Simulation summary

CsCl-type RuTi, P = 1.5 GPa / PBEsol / lattice constant a: 3.038 Å / density: 8.819 g/cm³ / mean distance to the nearest neighbour: 2.631 Å / shortest distance from Ru to its first shell of neighbours: 2.631 Å / longest distance from Ru to its first shell of neighbours: 2.631 Å / change in volume: -0.637 %; vs lab value: RuTi (Pm-3m) at ambient pressure: a = 3.06 Å